First-principles data

Within DFT-PBEsol, NiSbSe₄ (P2/m) (+2.25% equibiaxial strain in (001)) is found to have a density of states within about 0.2 eV of the Fermi level of 0.473 states/eV per atom, an energy relative to the unstrained cell of 5.048 meV/atom and a mean in-plane stress, positive in tension of 1.767 GPa.
Within DFT-PBEsol, AlW₃ (P2/m) is found to have a computed band gap of 0.00 eV.
Cr₄MnFeB₄ (P4/m) was studied in DFT-r2SCAN, where its magnetic moment equals 0.55 μB per atom.
YLuO₃ (P3̄m1) was studied in DFT-PBEsol, where its lattice constant a equals 3.584 Å, its lattice constant c equals 11.42 Å, its density equals 8.155 g/cm³, its mean distance to the nearest neighbour equals 2.225 Å, its shortest distance from Lu to its first shell of neighbours equals 2.144 Å and its longest distance from Lu to its first shell of neighbours equals 2.490 Å.
Cd₂Mg₃S₃Se₂ (R3m) was studied in MACE-MPA-0 (machine-learned potential), where its formation energy equals -1.05 eV per atom.
CdCoO2 (Pmc21) was studied in DFT-PBE, where its computed band gap equals 0.00 eV.
Experimentally, LiBr (Fm-3m) has a volume of 20.81 Å³/atom (diffraction). lithium bromide (LiBr) (F4̄3m) was studied in SevenNet-0 (machine-learned potential), where its volume equals 26.1 Å³ per atom.
Within HSE06@PBE, a two-dimensional crystal of Mo₂SSe₃ (uniaxially strained by -1.5% along a shortest lattice vector) is found to have a computed band gap of 2.10 eV.
Ti₃V₂CN₄ (R3̄m) was studied in DFT-PBE, where its density of states within about 0.2 eV of the Fermi level equals 0.481 states/eV per atom.
Ta₄NiAl₁₁ (C222) was studied in SevenNet-0 (machine-learned potential) (remark: without LO-TO splitting), where its highest zone-center phonon equals 337 cm⁻¹.
NaCu3Ru2S6 (C2/m) was studied in WC, where its density of states within about 0.4 eV of the Fermi level equals 0.526 states/eV per atom.
Within DFT-PBE, PtNiSi₂ (Pmc2₁) (P = 10 GPa) is found to have a volume of 13.1 Å³ per atom.
Within DFT-PBEsol, VPtNi (C2/c) is found to have a density of states within about 0.2 eV of the Fermi level of 0.778 states/eV per atom.
Within DFT-PBE, BaP₂ (P6/mmm) is found to have a density of 4.448 g/cm³, a mean distance to the nearest neighbour of 2.790 Å, a lattice constant a of 4.306 Å, a lattice constant c of 4.634 Å and a mean distance from the P site to its 3 nearest neighbours of 2.486 Å.
Measurements on KYS2 (R-3m) find a = 4.022, c = 21.856 Å (NaFeO2 type). KYS₂ (R3̄m) was studied in DFT-PBE, where its lattice constant a equals 4.046 Å, its lattice constant c equals 22.05 Å, its density equals 3.063 g/cm³, its mean distance to the nearest neighbour equals 2.876 Å, its shortest distance from K to its first shell of neighbours equals 3.203 Å and its longest distance from K to its first shell of neighbours equals 3.203 Å.
LiCdH₂ (P4/mmm) (P = 10 GPa) was studied in DFT (LDA), where its volume equals 9.5 Å³ per atom.
Sn₄SiGe₃ (P3m1) was studied in GFN1-xTB (tight binding), where its volume equals 28.1 Å³ per atom.
ZrSi₇C₈ (P3m1) was studied in DFT-r2SCAN, where its density equals 3.609 g/cm³, its mean distance to the nearest neighbour equals 1.906 Å, its lattice constant a equals 3.133 Å, its lattice constant c equals 20.78 Å and its mean distance from the Zr site to its 4 nearest neighbours equals 2.116 Å.
demicheleite-(Cl) (bismuth thiochloride) (+1% equibiaxial strain in (001)) was studied in DFT (LDA), where its hole mass (harmonic mean over directions) equals 0.643 m_e.
Experiment gives unstrained ZnS (cubic, F-43m) an electron mass of 0.34 m_e. zinc-blende ZnS (+1.6% equibiaxial strain in (001)) was studied in GLLB-SC, where its electron effective mass equals 0.20 electron masses.
Within HSE06@PBE, K3Ta2NbO9 (P4/mmm) (+2% biaxial strain in the (110) plane) is found to have a computed smallest direct gap of 3.993 eV.
Within PBE+U, KFeTe₂O₆ (P6₃mc) is found to have a formation energy of -1.69 eV per atom.
Al₂SeS (Pmn2₁) (uniaxial strain ε = -1.6% along [100]) was studied in DFT (LDA) (remark: doubtful: it relaxed to a cell whose proportions differ from the given one's by over 8%), where its computed smallest direct gap equals 1.917 eV.
Y₂ScInN₄ (R3m) ((112̄0) biaxial strain, ε_∥ = +1%, ε_⊥ = 0) was studied in DFT-PBE, where its hole mass (harmonic mean over directions) equals 0.443 m_e, its energy relative to the unstrained cell equals 3.138 meV/atom and its mean in-plane stress, positive in tension equals 3.846 GPa.
Within HSE06@PBE, a two-dimensional crystal of stannous sulfide (SnS) is found to have an ionization energy of 5.22 eV.
Within DFT-r2SCAN, Os₂BSb (P2₁) (at the lattice parameters of Fe₂BSb) is found to have a density of states within about 0.2 eV of the Fermi level of 0.501 states/eV per atom.
Within DFT-PBE, strontium carbodiimide (SrCN₂) (R3̄m) (at the lattice parameters of CaCN₂) is found to have a hole mass (harmonic mean over directions) of 0.766 m_e.
Within DFT-PBEsol, MgInGaO₄ (Imma) is found to have a static dielectric constant of 10.4.
Within WC, MoRu (P3̄m1) (remark: doubtful: it includes the strain energy of another functional's geometry) is found to have a formation energy of 0.18 eV per atom.
Pt3RhAl4 (R3) was studied in vdW-DF2, where its formation energy equals -0.99 eV per atom.
Within MS2, Co6HfZr2Si6 (C2/m) (+1.5% uniaxial strain along [100]) is found to have a density of states within about 0.4 eV of the Fermi level of 0.427 states/eV per atom, an energy relative to the unstrained cell of 2.695 meV/atom and a uniaxial stress, positive in tension of 4.506 GPa.
Within SevenNet-l3i5 (machine-learned potential), Ti3Ni3Ga2B (Amm2) (remark: doubtful: it relaxed to a cell whose proportions differ from the given one's by over 8%) is found to have a formation energy of -0.38 eV per atom.